Computed values

Within PBE+D3(BJ), calcium oxide (Ca2O) (R-3m) (with the lattice vectors of Ca2N) is found to have an average nearest-neighbor distance ⟨dNN⟩ of 2.498 angstrom and a mean bond length between the O site and its 6 nearest neighbours of 2.498 angstrom.
lead zirconium titanium oxide (Pb2ZrTiO6) (P4/mmm) was studied in GGA-PBEsol (remark: doubtful), where its average electron effective mass equals 0.78 mₑ.
magnesium zinc gallium oxide (MgZnGa4O8) (F-43m) was studied in GGA-PBE, where its average electron effective mass equals 0.26 mₑ.
Within rev-vdW-DF2, CdI2-type SnSe2 ([1-100]–[0001] shear strain: +3.6%) (remark: without LO-TO splitting) is found to have an ω_max(Γ) of 236 cm-1.
SiGeF8 (C2/m) was studied in PBE0, where its computed lowest direct bandgap equals 7.591 eV.
InGaAs2 (P3m1) (-1.6% biaxial strain in the (0001) plane) was studied in MACE-MPA-0 (machine-learned potential) (remark: without LO-TO splitting), where its ω_max(Γ) equals 243 cm-1.
In2 O6 Si1 Zn1 (R-3) was studied in GGA-PBE, where its volume equals 10.8 Å3/atom.
tungsten molybdenum nitride (WMoN2) (Pmm2) was studied in MACE-MPA-0 (machine-learned potential), where its volume equals 9.9 Å3/atom.
Co3 Ge1 Si2 Zr3 (P-62m) was studied in WC, where its computed band-gap energy equals 0.00 eV.
Within PBE0@PBE, Ba2 Cd1 Ge2 O7 (P-42_1m) is found to have a computed band-gap energy of 5.36 eV.
Within GGA-PBE, Au is found to have a volume of 18.0 Å3/atom. Measurements on Au (Fm-3m) find a volume of 16.88 Å³/atom (293 K, diffraction).
Within PBE+D3(BJ), indium gallium sulfide (InGaS2) (P6_3mc) is found to have a computed band-gap energy of 0.99 eV.
S1 Se1 Zn2 (P3m1) was studied in GGA-PBEsol, where its frequency of the lowest Γ-point optical mode (negative values denote imaginary frequencies) equals 59.80 cm-1.
As3 Cs1 O6 Zn1 (R3) was studied in MACE-MPA-0 (machine-learned potential), where its frequency of the lowest Γ-point optical mode (negative values denote imaginary frequencies) equals 36.23 cm-1.
Within GGA-PBEsol, CsSnI2Br perovskite (P4/mmm) (under uniaxial strain of -2% in the [100] direction) (remark: doubtful) is found to have a strain energy per atom of 2.507 meV/atom.
Within LAK, Cd5 S1 Se5 Zn1 (Cm) (under uniaxial strain of +1.2% in the [010] direction) is found to have a hole effective mass mh* harmonically averaged over directions of 0.316 mₑ.